DFT results

We ran HSE on BaAl2O(BO3)2 (space group R32) and found that its calculated band gap is 6.4 eV. In experiments on it, the optical gap is 6.19 eV. We ran r²SCAN on VNi(112) surface (space group #141) and found that its surface energy γ is 2.4 J m-2. When ordered CuGaTe0.5Se1.5(001) surface (space group #5) is calculated with r²SCAN+rVV10, the surface energy γ is 0.6 J m-2. We ran r²SCAN on PrPdZn (space group P-62m) and found that its mean atomic volume is 21 A^3/atom. When KAlF4 (space group P21/m) is calculated with r²SCAN+rVV10, the total magnetic moment per atom is 0.0 μB/atom. We ran RPBE against the same mixture relaxed again on Zr3GeO8 (space group I-42m) (compare: mixture) and found that its ΔE_RPBE vs. competing-phase mixture is 5 meV atom⁻¹. We ran r²SCAN+rVV10 on RbBiSe2 (space group #166) and found that its total magnetic moment per atom is 0.0 μB/atom. When Zr4Ru2In5 (space group P2/m) is calculated with r²SCAN (remark: −0.52 eV and −0.84 eV on other faces), the energy of hydrogen adsorption with the regularized-restored SCAN (r²SCAN) functional is -0.494 eV. When Hf2TcPd (space group #225) is calculated with r²SCAN+rVV10, the mean atomic volume is 17 A^3/atom. We ran r²SCAN on Y2NiAlGe5 (space group #38) and found that its modulus of rigidity (G) is 56 GPa and its elastic modulus is 139 GPa. We ran r²SCAN on Mn3Co2RhAs3 (space group #38) and found that its modulus of rigidity (G) is 64 GPa and its elastic modulus is 162 GPa. We ran r²SCAN on the (021) surface of Ta8Nb3W2 (space group P-1) and found that its work function Φ is 4.8 eV. We ran r²SCAN on Y(SeH)2Br (space group P21/m) and found that its mean atomic volume is 22 A^3/atom. When Cs3AlTe3 (space group #14) is calculated with HSE, the calculated band gap is 3.1 eV. We ran r²SCAN on Sc2Zr3Ge4 (space group #62) (remark: the magnetic order is undecided) and found that its maximum local moment m_max is 0.20 μB, its magnetisation μ0M is 0.08 T, its absolute DOS spin polarization at EF is 11 % and its energy change from FM to the most stable non-FM ordering is 4 meV per magnetic atom. When ordered Sr0.5Ca3.5Ta6O19(12-32) surface (space group #146) is calculated with r²SCAN, the surface energy γ is 1.0 J m-2.